Computed values

Q: What does SCAN give for rhombohedral Ir$_4$P$_4$Se$_3$S (space group #146)?
A: The volume is 15.8 Å³/atom.

As measured, LaSb (Fm-3m) has a volume of 33.93 Å³/atom (diffraction).
Task: estimate the DFT-HSE06 result for B2 LaSb.
Answer: volume 30.9 Å³/atom